Computed values

[r2SCAN+U] triclinic Bi₃V₁₆O₃₂ [P1]: rigidity modulus = 64 GPa, E-modulus = 169 GPa
[PBEsol+DMFT at 600 K with a fixed double counting] monoclinic Tc₃Mn₄Os [Pm], double counting: fixed, kelvin: 600: magnetic-ion contribution to the states at the poorer edge of the DMFT gap (0 if there is no gap or a wide band sets it) = 0.00 %
[r2SCAN+rVV10] tetragonal TiRu₂O₇ [P4₂/mnm]: maximum local magnetic moment = 1.10 μB, magnetization = 0.00 T
[the RPA on the spins' coupling (on r2SCAN+U's orbitals)] triclinic Fe₉F₃₁ [P1]: E_AFM − EFM (RPA) = -99 meV per magnetic atom
[r2SCAN] K3LiGe4 [Pnma], (001) surface: surface energy γ = 0.26 J/m^2
[r2SCAN] orthorhombic HfPt₄Al [Amm2]: total magnetic moment per atom = 0.00 μ_B/atom
[vdW-DF-cx] PdS2O7 [P21/c]: ΔEf = -0.99 eV/atom
[r2SCAN+rVV10] hexagonal LaBi₃O₆ [P6/mmm]: ΔEf = -1.87 eV/atom
[HSE06] tetragonal ThGaSi [P4̄m2]: calculated band gap Eg = 0.00 eV
[PBEsol] thiospinel CuV₂S₄: rigidity modulus = 36 GPa, E-modulus = 97 GPa
[r2SCAN+rVV10] monoclinic LiAlHO [P2/m]: ΔEf = -1.57 eV/atom
[r2SCAN] SrNbWTe5 [P1]: ΔEf = -0.72 eV/atom
[r2SCAN+U] rhombohedral Cd₄NiO₅ [R3̄m]: calculated band gap Eg = 0.31 eV [expt.: Cd0.8Ni0.2O (alloy, Fm-3m): optical gap = 2.6 eV (film, optical transmittance)]
[r2SCAN] MnRuAs [Pnma]: maximum local magnetic moment = 3.96 μB, magnetization = 0.00 T, absolute DOS spin polarization at EF = 0.00 %, E(lowest non-FM order) − E(FM) = -18.8 meV per magnetic atom [expt.: MnRuAs (P-62m): net moment = 1.32 μB/atom (from the saturation magnetisation)]
[r2SCAN] tetragonal NaCa₃Mn₈Si₈ [P4/mmm]: total magnetic moment per atom = 0.00 μ_B/atom
[r2SCAN+rVV10] trigonal Co₂FeNb₃Te₆ [P31m]: ρ = 7.04 g cm⁻³, formation energy ΔEcp relative to the most competing phases = 62 meV per atom, atomization energy per atom = 4.58 eV/atom